Sr2GaTaO6 (I4/m), (100) surface, 11.1 Å film / DFT (r2SCAN) / electron affinity: 2.3 eV
HfSnO4 (Cmmm), (100) surface, 13.5 Å film / optB88-vdW / ionization energy: 7.8 eV
Th3P4-type trihafnium tetranitride, C(N) defect, 1/16 substitution / DFT-PBE / lattice constant a: 6.721 Å / mean distance from the doped site to its 9 nearest neighbours: 2.416 Å / change in volume per atom: 0.428 %
CrMo3N4 (No. 164), vanadium substitutional on chromium, 1/4 substitution / DFT-PBEsol (remark: doubtful) / substitution energy: -1.3 eV
Pb2STe (R-3m), (11-20) surface, 6.5 Å film / DFT (r2SCAN) (remark: doubtful) / work function: 4.4 eV
cubic strontium titanium trioxide / DFT-PBE / volume: 12 Å³ per atom; vs measured: volume = 11.91 Å³/atom (diffraction)
fluorite-type barium dichloride / DFT (r2SCAN) / formation energy: -2.9 eV per atom; vs measured: BaCl2 (Pnma): formation enthalpy = -860 kJ/mol (standard enthalpy, from Born-Haber cycle data)
NiPt2Fe (No. 123) / DFT-PBE / density of states within about 0.2 eV of the Fermi level: 1.110 states/eV per atom / mean Fermi velocity: 3.479 10⁵ m/s / spin polarisation near the Fermi level: -45.70 % / largest spin moment on one atom: 2.960 μB
SnZn2SiO6 (No. 146), Al(Zn) defect (6-fold site), 1/8 substitution / DFT-PBE / substitution energy: -1.9 eV
CoRuSi2 (No. 123), (110)-oriented surface, slab thickness = 6.1 Å / RPBE / density of states within about 0.2 eV of the Fermi level: 0.396 states/eV per atom
GeSb2S2Te2 (No. 160), sheet, 2 layers thick / DFT (LDA) (remark: doubtful: so small a gap may close between the k-points) / calculated band gap: 0.1 eV
rock-salt hafnium(III) nitride / DFT-PBEsol / volume: 11 Å³ per atom; vs measured: volume = 11.53 Å³/atom (diffraction)
Al2Ga (No. 71) / DFT-PBE / calculated band gap: 0.0 eV
Ni2Co3Gd (No. 65) / rSCAN (remark: not the ground state; doubtful: it includes the strain energy of another functional's geometry) / energy of mixing from GdNi5 and GdCo5 in the P6/mmm structure: 21.27 meV/atom
CaZnO2 (P3m1), neutral Ca-on-Zn antisite (site 2 of 3), 36-atom cell, from the pure elements / DFT-PBEsol / formation energy: -3.5 eV
L11 CuNi / DFT (LDA) / density of states within about 0.4 eV of the Fermi level: 1.134 states/eV per atom
Ru4Nb3Ta, (010) film, thickness ≈ 12 Å, indices referred to the ordered cell / DFT (r2SCAN) / work function: 4.4 eV
hexagonal trisodium antimonide, (0001)-oriented surface, slab thickness = 9.5 Å / HSE06@PBE / calculated band gap: 1.1 eV; vs measured: bulk Na3Sb (α, P63/mmc): band gap = 1.1 eV
face-centered cubic elemental ruthenium, (311)-oriented surface, slab thickness = 4.6 Å / optB88-vdW / density of states within about 0.2 eV of the Fermi level: 1.481 states/eV per atom
TiZnAs2S8 (No. 5), sheet, 1-layer / r2SCAN+D3(BJ) / cleavage energy: 0.3 J/m²
Cd2SSe (No. 160), (11-20)-oriented surface, slab thickness = 8.6 Å / DFT-PBEsol (remark: doubtful: it includes the strain energy of another functional's geometry) / surface energy: 0.4 J/m²
TiTaAg3Al3 (Pmm2) / DFT-PBEsol / lattice constant a: 4.520 Å / lattice constant b: 4.529 Å / lattice constant c: 6.325 Å
ScTaB4 (Pmmm), Ti substituting for Sc, 1 in 4 / DFT-PBE / density of states within about 0.4 eV of the Fermi level: 0.150 states/eV per atom
Cu4ScY3 (No. 229), Y(Cu)^{0} defect, 32-atom cell, μi = μi(pure element) / PET-MAD-S 1.6 (machine-learned potential) / formation energy: 2.2 eV